Calculated properties

Q: What does rigid-ion Morse (force field) give for cubic ordered Ba0.5Sr0.5TiO3 [Fm-3m, no. 225] ((001)-plane biaxial strain: +3%)?
A: The volume is 12.8 Å³/atom.

Task: estimate the PET-MAD-S 1.6 (machine-learned potential) result for orthorhombic ordered TiSi0.5Ge0.5O4 [Immm, no. 71] ((001)-plane biaxial strain: +1.5%).
Answer: volume 9.7 Å³/atom

Task: estimate the PET-OMat-S (machine-learned potential) result for Hf2Zr2C3N [R-3m] (+1% biaxial strain in the (0001) plane).
Answer: volume 12.8 Å³/atom

Q: What does r2SCAN+D3(BJ)-ATM give for trigonal ordered HgSe0.75Te0.25 [P3m1, no. 156]?
A: The volume is 30.6 Å³/atom.

Q: What does PET-OMat-S (machine-learned potential) give for tetragonal ordered Zr0.75Ti0.25O2 [I-42m, no. 121] ((001)-plane biaxial strain: +1%)?
A: The volume is 11.5 Å³/atom.

Q: What does PET-OMAD-S (machine-learned potential) give for orthorhombic Nb3 W1 [Pmma, no. 51]?
A: The volume is 17.0 Å³/atom.

Q: What does DFT-PBE give for wurtzite cadmium oxide [P63mc, no. 186]?
A: The volume is 17.1 Å³/atom.
Experiment gives CdO (Fm-3m) a volume of 12.95 Å³/atom (diffraction).

Q: What does DFT-PBEsol give for rhombohedral ZnSiN2 (zinc silicon nitride) [R3m, no. 160]?
A: The volume is 10.5 Å³/atom.